Computed values

r2SCAN run on Ce2Te3 in Pnma finished: density = 6.50 g/cm³, energy above competing phases = -68 meV/atom, cohesive energy = 4.72 eV/atom
HSEsol run on Cd8Al8Sb7PTe8 in P1 finished: energy of formation = -0.39 eV/atom
r2SCAN run on Ca7TiRu16O48 in P31m finished: calculated band gap = 0.42 eV
r2SCAN run on Mg4Co4Ge4H in P-42m finished: volume = 14.2 Å³/atom
r2SCAN run on Pd2In in Pnma finished: net moment = 0.00 μB/atom
HSE06, of the electrons alone, at long wavelengths run on Ag2Nb4O11 in Cc finished: birefringence = 0.096, refractive index = 2.312
HSE06+D3 run on alpha-lead(II) oxide finished: calculated least direct gap = 3.31 eV, calculated band gap with spin-orbit coupling = 1.71 eV, density = 9.70 g/cm³, energy above competing phases = -173 meV/atom; vs lab value: smallest direct gap 2.84 eV (300 K, optical absorption), band gap 1.9 eV (tetragonal alpha-PbO, optical measurement), density 9.14 g/cm³ (litharge, tetragonal, specific gravity)
PBEsol run on pyrite-type zinc diselenide in Pa-3 finished: volume = 20.2 Å³/atom
r2SCAN+rVV10 run on NaIrSe2 in P-3m1 finished: bulk modulus = 69 GPa
r2SCAN run on La3Bi2Te(010) slab in Immm (remark: on (010), O next to La, H to Bi and La) finished: barrier to splitting adsorbed H2O in r2SCAN = 0.94 eV, barrier to splitting gaseous H2O in r2SCAN = 0.17 eV, transition-state energy for splitting H2O in r2SCAN = 0.17 eV
r2SCAN run on Mg2CdTeSe2(100) slab in Cmc21 finished: surface energy = 0.34 J/m2
r2SCAN run on Co21Al2B6(110) slab in Fm-3m finished: surface energy = 2.59 J/m2
PBEsol run on LiCu3 in I4/mmm finished: volume = 11.4 Å³/atom
r2SCAN run on Mn2ZnN(110) slab in Cmcm, slab: large finished: adsorption energy of N by r2SCAN = 0.31 eV, adsorption energy of O by r2SCAN = -0.63 eV, adsorption energy of N less that of O by r2SCAN = 0.946 eV
r2SCAN run on Hf3Zr2Si4 in P21/c finished: energy of formation = -0.92 eV/atom
r2SCAN run on Y2Mn5Co12 in R-3m, (21-31) surface finished: surface energy = 1.87 J/m2
LDA run on V8C7 in P4332 finished: energy of formation = -0.64 eV/atom
NEVPT2 run on La2MgPdO6 in P21/c finished: energy of Ni²⁺'s ³T2 band = 1.287 eV, energy of Ni²⁺'s ³T1(F) band = 2.15 eV, energy of Ni²⁺'s ³T1(P) band = 3.69 eV
r2SCAN run on Fe5SiB2 in I4/mcm, (001) surface finished: adsorption energy of F by r2SCAN = -1.506 eV
r2SCAN run on Zr3Se in P42/n finished: density = 7.10 g/cm³, energy above competing phases = 5 meV/atom, cohesive energy = 5.69 eV/atom, states at Fermi level = 0.66 per eV per atom
r2SCAN+rVV10 run on Th5Os2 in C2/c finished: energy of formation = -0.25 eV/atom
r2SCAN+rVV10 run on ilmenite-type potassium metaantimonate finished: density = 4.56 g/cm³, energy above competing phases = 11 meV/atom, cohesive energy = 4.26 eV/atom
HSE06 run on NaLaTiO4 in Cmc21 finished: net moment = 0.00 μB/atom
r2SCAN+U run on spinel MnRh2O4 finished: energy of the cheapest swap of two unlike atoms = 1.39 eV
r2SCANh run on Bi16Sc15SbO48 in R3 finished: calculated band gap = 2.77 eV
r2SCAN run on Mn2Si in I4/mmm, (102) surface finished: surface energy = 1.62 J/m2
r2SCAN run on Zr2ZnGa2 in P4/mbm, (100) surface finished: surface energy = 1.65 J/m2
r2SCAN run on SrLaTa2O3N3 in P1 finished: calculated band gap = 1.42 eV
the study of doping limits (r2SCAN, against HSE06's band edges) run on ordered CuGa0.5Al0.5Se2 in I-4 finished: n-type doping limit below the conduction-band bottom = 0.75 eV, p-type doping limit above the valence-band top = -0.28 eV
r2SCAN run on TiNb4In in Cm (remark: 31% if the elements aren't told apart) finished: share of the equilibrium shape on its main form of face = 20 %
the study of a defect (r2SCAN, against HSE06's band edges) run on V2Te2O9 in Fdd2, Bi_Te defect finished: defect's formation energy in mid-gap, under the growth that favours it = 1.36 eV
r2SCAN+rVV10 run on TmAl in Cmcm finished: density = 7.07 g/cm³, energy above competing phases = 35 meV/atom, states at Fermi level = 0.62 per eV per atom; vs lab value: TmAl (phase not stated): density 7.215 g/cm³ (X-ray density)